Computed values

| formula | symmetry | case | functional | remark | result | measured |
|---|---|---|---|---|---|---|
| tetragonal CdCoO₂ | No. 129 | - | SOGGA | not the ground state | average volume per atom 11 Å3/atom | - |
| monoclinic TaWMoS₆ | No. 8 | - | LDA | doubtful: it includes the strain energy of another functional's geometry | enthalpy of formation -1.2 eV/atom | - |
| HfTaSi | P-62m | on the lattice of HfMoSi | PBEsol | - | D(E) averaged from about 0.2 eV below to about 0.2 eV above E_F 0.865 states/eV per atom | - |
| tetragonal Co₂Pd₂Fe | No. 107 | - | PET-OMat-S (machine-learned potential) | - | elastic tensor component C44 87.45 GPa; polycrystalline Poisson's ratio ν (Hill average) 0.344; polycrystalline longitudinal sound velocity 4.998 km/s; shear sound speed (polycrystalline) 2.438 km/s; Debye temperature (elastic) 347.1 K | - |
| orthorhombic C₆H₁₃ClN₂ | No. 36 | at 3 GPa | r2SCAN+D4 | - | average volume per atom 7 Å3/atom | C6H13ClN2 (Cmc21) at ambient pressure: volume 8.37 Å³/atom (120 K, diffraction) |
| Sn3Cd3Se5Te | P4mm | - | BLYP | - | D(E) averaged from about 0.4 eV below to about 0.4 eV above E_F 0.183 states/eV per atom | - |
| trigonal BaFeSbO₆ | No. 149 | spins alternating (0001) planes | r2SCAN | - | net spin moment 0.0 μB per atom | - |
| trigonal Hf₃W₂Se₉Te | No. 156 | - | r2SCAN+rVV10 | - | D(E) averaged from about 0.4 eV below to about 0.4 eV above E_F 0.266 states/eV per atom | - |
| trigonal BaSnV₂O₈ | No. 164 | - | PBEsol | - | elastic tensor component C33 97.66 GPa; elastic tensor component C44 21.39 GPa; polycrystalline Poisson's ratio ν (Hill average) 0.339; polycrystalline longitudinal sound velocity 5.062 km/s; shear sound speed (polycrystalline) 2.498 km/s; Debye temperature (elastic) 329.7 K | - |
| cubic Ti₆InSn | No. 200 | - | PBEsol | - | D(E) averaged from about 0.2 eV below to about 0.2 eV above E_F 1.511 states/eV per atom | - |
| tetragonal PbGeSi₄N₈ | No. 82 | +3% shear strain between [100] and [001] | r2SCAN | - | CBM effective mass 0.42 m0 | - |
| CuAu-ordered InGaP₂ | - | - | PBEsol | doubtful | static dielectric constant 14 | - |
| GdAu2Mg | Fm-3m | - | TASK | - | D(E) averaged from about 0.2 eV below to about 0.2 eV above E_F 0.514 states/eV per atom; average band velocity magnitude at E_F 7.824 10⁵ m/s; spin polarisation in the vicinity of the Fermi level -2.87 %; maximum atom-resolved spin moment 6.852 μB | - |
| SrMgAg2Au3 | C2 | - | MACE-MPA-0 (machine-learned potential) | - | enthalpy of formation -0.5 eV/atom | - |
| triclinic LaNa₂BiS₄ | No. 2 | -1% uniaxial strain along [001] | PBEsol | - | average volume per atom 24 Å3/atom | - |
| rhombohedral Al₂NP | No. 160 | at 8 GPa | vdW-DF3-opt2 | - | average volume per atom 14 Å3/atom | - |
| cubic Ni₈N | No. 225 | spins alternating (001) planes | r2SCAN | doubtful: it includes the strain energy of another functional's geometry | E − E(FM start) -0.03 meV per Ni atom | - |
| monoclinic Cu₂HgIn₂S₅ | No. 8 | - | MACE-MPA-0 (machine-learned potential) | - | enthalpy of formation -0.4 eV/atom | - |
| cubic SnNi₃S₄ | No. 215 | - | LAK | - | enthalpy of formation -0.1 eV/atom | - |
| cubic MnPtNiAl | No. 216 | at 4 GPa | r2SCAN | - | net spin moment 1.1 μB per atom | - |
| monoclinic HfZrAg₈ | No. 12 | - | PET-MAD-S 1.6 (machine-learned potential) | - | K_0 105 GPa | - |
| Cr3Nb7 | C2/m | - | HSE06 | - | calculated bandgap 0.0 eV | - |
| monoclinic InGeS₃ | No. 12 | at 0.5 GPa | r2SCAN+D3(BJ) | - | average volume per atom 22 Å3/atom | - |
| tetragonal CaTaNO₂ | No. 99 | - | HISS+SOC | - | CBM effective mass 0.58 m0 | - |